Simulation summary

When Ni (Fm-3m) is measured, the C12 is 147 GPa (cubic, single crystal, 298 K), the C44 is 122 GPa (single crystal, 298 K, zero magnetic field), the ordered moment is 0.6 μB (fcc, for Ni, 0 K, neutron diffraction), the Poisson's ratio is 0.31 (fcc, 298 K), the longitudinal speed of sound is 5700 m/s (293 K) and the transverse speed of sound is 2.988 km/s (polycrystal, ultrasonic). GGA-PBE predicts that fcc nickel has an elastic constant C12 of 158.0 GPa, an elastic constant C44 of 129.4 GPa, a largest spin moment on one atom of 0.657 μB, a Poisson's ratio (Hill average) of 0.295, a longitudinal speed of sound in a polycrystal of 5.976 km/s and a transverse speed of sound in a polycrystal of 3.222 km/s. In the lab, Co (Fm-3m) shows a C12 of 160 GPa (298 K), a C44 of 92 GPa (298 K) and a Poisson's ratio of 0.337 (β (fcc), 298 K). In the lab, Co (P63/mmc) shows a longitudinal speed of sound of 5.73 km/s (298 K). In the lab, Co (cubic close-packed (fcc), nanocrystalline, Fm-3m) shows an ordered moment of 1.8 μB (film, 21.6 nm, for Co, 300 K, SQUID magnetometry). In the lab, Co (hcp, P63/mmc) shows a transverse speed of sound of 3037 m/s, or 3.037 km/s (polycrystal). r²SCAN gives face-centered cubic cobalt an elastic constant C12 of 179.9 GPa, an elastic constant C44 of 171.5 GPa, a largest spin moment on one atom of 1.854 μB, a Poisson's ratio (Hill average) of 0.285, a longitudinal speed of sound in a polycrystal of 6.304 km/s and a transverse speed of sound in a polycrystal of 3.454 km/s. In the lab, Fe (Im-3m) shows a C12 of 141 GPa (α, single crystal), a C44 of 117 GPa (298 K, ambient conditions) and an ordered moment of 2.18 μB (for Fe, spin moment, 3d plus 4s, neutron diffraction). RPBE gives bcc iron an elastic constant C12 of 131.7 GPa, an elastic constant C44 of 84.06 GPa and a largest spin moment on one atom of 2.281 μB.